## HfTa4C5 in C2/m, V_C^× (next to 2 Hf and 4 Ta), 30-atom cell, μi = μi(pure element)
r2SCAN+D3(BJ) results
remark: doubtful: it includes the strain energy of another functional's geometry
E_form: 1.15 eV

## Sn2Ge2TeSe3 in Cm
PET-OMat-S (machine-learned potential) results
atomic volume: 28.0 Å3/atom

## MoReS4, V_S^× (next to 2 Mo and 1 Re) in a sheet, cell size N_atoms = 36
DFT (LDA) results
work function Φ: 4.67 eV

## TiSi (100) surface in Cmmm, 5.4 Å thick film
DFT-r2SCAN results
average nearest-neighbor distance: 2.647 Å
vertical distance between the film's topmost and bottommost nuclei: 3.701 Å
min. internuclear distance: 2.642 Å

## Rb2Au2I3Cl3 in P1
PET-OMat-S+D3(BJ) (machine-learned potential) results
shear modulus (VRH average): 3.28 GPa
polycrystalline Young's modulus (Hill): 8.91 GPa
highest zone-center phonon frequency of the computed cell: 319.3 1/cm
mixing energy relative to RbAuI3 and RbAuCl3 in the C2/m structure: 5.881 meV atom⁻¹
Hill-averaged Poisson ratio: 0.360
isotropic aggregate VP: 1.726 km/s

## anti-CdI2-type Ti2O (11-20) surface, 5.9 Å thick film
SevenNet-0 (machine-learned potential) results
surface formation energy: 1.58 J m⁻²

## GaBP2 (11-20) surface in P3m1, 7.0 Å thick film
SCAN results
electron affinity: 4.24 eV

## CaAl2Si2 in P-3m1, Al_Ca^×, referenced to the elemental phases, 30 atoms per supercell, biaxial ε∥ = +1% in (0001)
PET-OMAD-S (machine-learned potential) results
E_form: 2.57 eV

## Mg2CdZn3O6 in R3
DFT (LDA) results
me*: 0.21 m0

## AgAl6 in C2/m, Zn substituting for Ag, 1 in 4
DFT-PBE results
remark: doubtful: it includes the strain energy of another functional's geometry
energy of substitution: 0.03 eV

## VMo3 in Cmmm
DFT-PBEsol results
B0: 260 GPa

## Ti2NbN3 in I4/mmm, V_N^× (next to 4 Nb and 2 Ti), cell size N_atoms = 30
DFT-PBEsol results
average outward breathing displacement of the defect's nearest neighbours: -0.050 Å
maximum host-atom displacement: 0.075 Å

## SrAl2Si2 in P-3m1, V_Al^×, 30-atom cell, μi = μi(pure element)
PBE+D3(BJ) results
remark: doubtful: it includes the strain energy of another functional's geometry
E_form: 2.64 eV

## CuI in P3m1, sheet, 4-layer stack
PBE+D3(BJ) results
average nearest-neighbor distance: 2.594 Å
z_max − z_min of the atomic positions: 25.18 Å
average interlayer distance d: 7.107 Å

## VWO5 in Pm
MACE-MPA-0 (machine-learned potential) results
atomic volume: 13.4 Å3/atom

## ordered AlP0.5As0.5 (11-20) surface in R3m, 7.9 Å thick film
DFT-r2SCAN results
calculated Eg (direct): 1.851 eV

## NiAg3 (111) surface in Pm-3m, 6.8 Å thick film
DFT-PBEsol results
remark: doubtful
near-Fermi-level density of states (DOS, window half-width ≈ 0.2 eV): 0.515 states/eV per atom

## AuHg3O2 in Pmma
PBE+D3(BJ) results
atomic volume: 19.0 Å3/atom

## ScGaAl2N4 in Pm, N_i^×, cell size N_atoms = 32
DFT-HSE06 results
calculated E_gap (HOMO-LUMO): 1.924 eV
net μ_spin per cell: 1 μ_B
highest spin moment of any atom: 0.297 μ_B

## W3Ge2Si4 in C2/m
DFT (LDA) results
E_form: -0.28 eV per atom

## Cd3SSe2 in R3
LAK results
calculated bandgap energy: 1.52 eV

## InGa3PAs3 in Pm, S_As (next to 2 Ga and 2 In), 1 in every 12 substituted
DFT-PBEsol results
a-axis length: 5.728 Å
cell parameter along the b axis: 4.018 Å
cell parameter along the c axis: 8.110 Å
⟨dNN⟩ (dopant site, 4-fold coordination): 2.535 Å
per-atom volume change ΔV/V0: 0.317 %

## zincblende AlAs
DFT (LDA) results
atomic volume: 22.5 Å3/atom
measured: volume 22.67 Å³/atom (diffraction)

## alpha-Fe (110) surface, 5.9 Å thick film
DFT-PBEsol results
work function Φ: 5.03 eV
measured: work function 5 eV (single crystal, (110) face)